Computed values

According to DFT-r2SCAN, Mg₂SnSiP₄ [#82] has a longitudinal speed of sound in a polycrystal of 6.324 km/s, a transverse speed of sound in a polycrystal of 3.417 km/s and an elastic Debye temperature of 400.4 K.
According to DFT-HSE06, La₃ScS (lanthanum scandium sulfide) [#221] has a longitudinal speed of sound in a polycrystal of 4.266 km/s, a transverse speed of sound in a polycrystal of 2.412 km/s and an elastic Debye temperature of 245.2 K.
According to DFT-PBEsol, intermetallic Mg₃Y₆Al₂In [#71] has a longitudinal speed of sound in a polycrystal of 4.921 km/s, a transverse speed of sound in a polycrystal of 2.867 km/s and an elastic Debye temperature of 325.5 K.
At the DFT-PBEsol level, Li₄Zn₄AsP₃ [#8] shows a longitudinal speed of sound in a polycrystal of 5.547 km/s, a transverse speed of sound in a polycrystal of 3.271 km/s and an elastic Debye temperature of 437.1 K.
At the PET-OMAD-S (machine-learned potential) level, intermetallic La₃Al [#221] shows a longitudinal speed of sound in a polycrystal of 3.176 km/s, a transverse speed of sound in a polycrystal of 1.637 km/s and an elastic Debye temperature of 177.2 K. Experimentally, it has a Debye temperature of 160 K (single crystal, calorimetric, T^3 term of the low-temperature heat capacity in 5 T).
At the DFT-r2SCAN level, intermetallic Gd₂MnCo₂ [#71] (remark: not the ground state) shows a longitudinal speed of sound in a polycrystal of 3.358 km/s, a transverse speed of sound in a polycrystal of 1.447 km/s and an elastic Debye temperature of 182.9 K.
At the DFT-PBEsol level, intermetallic V₅Pd [#65] shows a longitudinal speed of sound in a polycrystal of 6.419 km/s, a transverse speed of sound in a polycrystal of 3.241 km/s and an elastic Debye temperature of 458.4 K.
According to optB88-vdW, ZnCd2 [Fm-3m] has a longitudinal speed of sound in a polycrystal of 2.871 km/s, a transverse speed of sound in a polycrystal of 1.282 km/s and an elastic Debye temperature of 152.6 K.